Simulation summary

TiGeBr6 (P31m) / HSE06+D3 / atomic volume 31.0 Å3/atom
ordered Ba0.5Sr0.5At2 (Pm) / r²SCAN / atomic volume 49.9 Å3/atom
B1 YS / r²SCAN+D4 / atomic volume 20.9 Å3/atom [experiment: volume 20.65 Å³/atom (diffraction)]
SrTa2O6 (P4/mmm) / r²SCAN+U / atomic volume 13.7 Å3/atom [experiment: SrTa2O6 (Pnma): volume 13.12 Å³/atom (diffraction)]
VW2CrB6 (Amm2) / r²SCAN / atomic volume 8.9 Å3/atom
Mg2ScAlTe5 (P3m1) / r²SCAN / atomic volume 29.1 Å3/atom
AgBi2AuS4 (C2/c) / r²SCAN+rVV10 / atomic volume 23.2 Å3/atom
Mg2BeF6 (P-31m) / r²SCAN0 / atomic volume 9.1 Å3/atom
CoAsTe (Pmn21) / r²SCAN / atomic volume 18.4 Å3/atom
Li8N2Se (I41md) / r²SCAN / atomic volume 11.1 Å3/atom
ZrIrB (Pnma) / PBE / atomic volume 13.8 Å3/atom
Ni5Be4P (C2/m) / r²SCAN / atomic volume 9.1 Å3/atom
CaLu2O4 (R3m) / r²SCAN / atomic volume 13.7 Å3/atom [experiment: CaLu2O4 (Pnma): volume 13.29 Å³/atom (diffraction)]
UPtAs (P63/mmc) / r²SCAN / atomic volume 21.0 Å3/atom
K3AuGe4 (Pmmn) / r²SCAN / atomic volume 30.4 Å3/atom [experiment: volume 30.13 Å³/atom (diffraction)]
WOs (Pm-3m) / PBE / atomic volume 15.4 Å3/atom